First-principles data

crystal & symmetry & system & functional & remark & result & experimental value \\
\hline
RhNi2Al3 & P4/mmm & Ag substituting for Ni, 1 in 8 & r2SCAN meta-GGA & - & N(E) within ~0.4 eV of EF 0.374 states/eV per atom & - \\
TiSi3C4 & P3m1 & - & DFT (PBEsol) & - & calculated widest gap in the density of states around EF 0.802 eV; calculated energy separation between the highest filled and lowest empty states 0.802 eV & - \\
LaYInGa & F-43m & - & r2SCAN meta-GGA & - & a-axis lattice constant 7.544 angstrom; calculated density 6.379 g/cm^3; mean NN distance 3.267 angstrom; shortest interatomic contact 3.267 angstrom & - \\
Zr2TiTe6 & - & neutral tellurium vacancy (V_Te) (next to 2 Ti and 1 Zr) in a sheet, 27 atoms per supercell & DFT (PBEsol) & - & workfunction 4.72 eV & - \\
BaNiO2 & P3121 & - & DFT (PBEsol) & - & V/N 15.8 Å3/atom & BaNiO2 (Cmcm): volume = 15.66 Å³/atom (diffraction) \\
HfBiTe & R-3m & - & mBEEF & doubtful: it includes the strain energy of another functional's geometry & formation energy per atom -0.42 eV atom⁻¹ & - \\
Ga2SnI6 & R3 & sheet, layer count 1 & HSE06+D3 & - & calculated Eg^dir 3.151 eV; hole effective mass mh* harmonically averaged over directions 2.094 m₀ & - \\
HfZrMoN3 & P-6m2 & - & r2SCAN meta-GGA & - & N(E) within ~0.4 eV of EF 0.522 states/eV per atom & - \\
TaRu2Ge & I4/mmm & - & DFT (PBEsol) & - & formation energy per atom -0.37 eV atom⁻¹ & - \\
MnCo2Sn & P4/mmm & - & PBEsol+DMFT & - & largest persistent d-electron local moment in the paramagnet 3.530 Bohr magnetons; largest instantaneous d-shell moment m_inst 3.681 Bohr magnetons & - \\
zinc-blende CdS & F-43m & - & DFT (PBEsol) & - & extraordinary minus ordinary refractive index 0.000 & CdS (hexagonal, P63mc): size of the birefringence = 0.023 (at 589 nm) \\
(1 0 0)-oriented Mg2ScCu surface & I4/mmm & 11.1 Å thin film & vdW-DF3-opt2 & - & workfunction 3.66 eV & - \\
fluorite-type cobalt disilicide & - & silicon-site platinum (Pt_Si), site fraction 1/16 & SevenNet-l3i5 (machine-learned potential) & - & substitutional energy 0.76 eV & - \\
Zr2TaRh & P4/mmm & - & HSE06 hybrid DFT & - & N(E) within ~0.4 eV of EF 0.665 states/eV per atom & - \\
BaLaTi2N5 & P4/mmm & - & WC & - & N(E) within ~0.4 eV of EF 0.499 states/eV per atom & - \\
(1 0 0)-oriented hafnium dioxide surface & P42/nmc & 7.1 Å thin film & PBE0@PBE & doubtful: the cells may differ in a second way, such as a distortion that only some of them made, so their differences needn't come from the stated change & IP 7.42 eV & - \\